First-principles data

Sb<sub>2</sub>AsSe<sub>2</sub> in C2/m was studied in SOGGA, where its calculated band gap equals 0.00 eV.
PdSeBr in C2/m was studied in r2SCAN+rVV10, where its hole mass (harmonic mean over directions) equals 1.644 m_e.
When ZnSrO2 (Pnma) is measured, the band gap is 3.95 eV (nanostructure, optical absorption edge). Within DFT (PBEsol), ZnSrO<sub>2</sub> in R-3m (biaxial ε<sub>∥</sub> = -2%, (10-10) plane) is found to have a calculated band gap of 2.32 eV.
ZnLaGeI in R-3m (biaxial ε<sub>∥</sub> = +3.6%, (0001) plane) was studied in HSE06+D3, where its calculated smallest direct gap equals 1.020 eV, its energy relative to the unstrained cell equals 21.99 meV/atom and its mean in-plane stress, positive in tension equals 3.152 GPa.
Within hybrid DFT (HSE06), Au6CdPb in Pmm2 is found to have a bulk modulus of 87 GPa.
Within PET-OMAD-S (machine-learned potential), Sb<sub>5</sub>Se<sub>4</sub> in I4/m is found to have a volume of 26.0 Å³/atom.
Within DFT (r2SCAN), Pb<sub>2</sub>Ba<sub>3</sub>Si<sub>2</sub> in Immm is found to have a volume of 34.8 Å³/atom.
TiMo5Al2 in P-4m2 was studied in SevenNet-l3i5 (machine-learned potential), where its shear modulus (Hill average) equals 74.36 GPa, its Young's modulus (Hill average) equals 201.0 GPa, its elastic constant C11 equals 348.2 GPa, its elastic constant C12 equals 188.7 GPa, its elastic constant C13 equals 155.3 GPa and its elastic constant C33 equals 341.9 GPa.
Within r2SCAN+D3(BJ)+SOC, V<sub>2</sub>S<sub>3</sub>Se in P3m1 is found to have a density of states within about 0.2 eV of the Fermi level of 0.227 states/eV per atom, a largest spin moment on one atom of 1.000 μB and a largest orbital moment on one atom, in size of 0.008 μB.
GaGeTe<sub>3</sub> in P-31m was studied in PET-OMAD-S (machine-learned potential) (remark: doubtful: it includes the strain energy of another functional's geometry), where its energy of formation equals -0.09 eV/atom.
Within DFT (r2SCAN), perovskite NiLuO<sub>3</sub> in Pnma (+4.5% shear, axes [010] and [100]) is found to have a net moment of 0.20 μB/atom.
Cd<sub>4</sub>MgS<sub>3</sub>Te<sub>2</sub> in R3m (uniaxial [0001] strain of +3%) was studied in DFT (PBEsol), where its energy relative to the unstrained cell equals 4.572 meV/atom and its uniaxial stress, positive in tension equals 1.861 GPa.
When C4H4N6S2 (C2/c) at ambient pressure is measured, the volume is 11.82 Å³/atom (293 K, diffraction). Within HSE06+D3(BJ), C4H4N6S2 in C2/c (at 8 GPa) (remark: doubtful: the cell isn't fully relaxed) is found to have a volume of 8.9 Å³/atom.
Within rev-vdW-DF2, NbMo2S3Se3 in P3m1 is found to have a calculated band gap of 0.00 eV.
Within G0W0+BSE, Y<sub>2</sub>Se<sub>3</sub> in P-3m1 (+1.5% shear, axes [1-100] and [0001]) is found to have a median energy of the optical transitions of 4.804 eV.
Within vdW-DF2, CsCl-type PuSe (remark: without LO-TO splitting) is found to have a top optical phonon of 88 cm-1.
Al<sub>2</sub>CdO<sub>4</sub> in P-42m was studied in MACE-MPA-0 (machine-learned potential), where its elastic constant C44 equals 36.47 GPa and its Poisson's ratio (Hill average) equals 0.325.
Within DFT (PBEsol), AuCaAs in P-6m2 (uniaxial [1-100] strain of +2.4%) is found to have a reflectance at 589 nm of 46.64 %, a refractive index at 589 nm of 3.691, an extinction coefficient at 589 nm of 2.380, a refractive index at 193 nm of 1.624 and an extinction coefficient at 193 nm of 1.843.
Within DFT (PBEsol), CoIr<sub>2</sub>Nb in P4/mmm is found to have a volume of 13.7 Å³/atom.
Within DFT (r2SCAN), CoRhCl6 in R-3 (at 3 GPa) is found to have a change in volume of -5.549 %.
Cs2CdF4 in I4/mmm was studied in MACE-MPA-0 (machine-learned potential), where its volume equals 22.4 Å³/atom.
Within DFT (PBEsol), ZrCo5 in F-43m (-3.6% uniaxial strain along [111]) is found to have a volume of 11.9 Å³/atom.
Within DFT (r2SCAN), AlSn<sub>3</sub>La<sub>12</sub> in P4/mmm is found to have a density of 6.678 g/cm³, a mean distance to the nearest neighbour of 3.547 Å, a lattice constant a of 5.030 Å, a lattice constant c of 20.15 Å and a mean distance from the Sn site to its 12 nearest neighbours of 3.565 Å.
Sc4AgCu2Zn in R-3m was studied in DFT (r2SCAN), where its density of states within about 0.2 eV of the Fermi level equals 0.668 states/eV per atom, its shear modulus (Hill average) equals 41.23 GPa, its Young's modulus (Hill average) equals 107.3 GPa, its elastic constant C11 equals 153.8 GPa, its elastic constant C12 equals 63.26 GPa and its elastic constant C13 equals 54.58 GPa.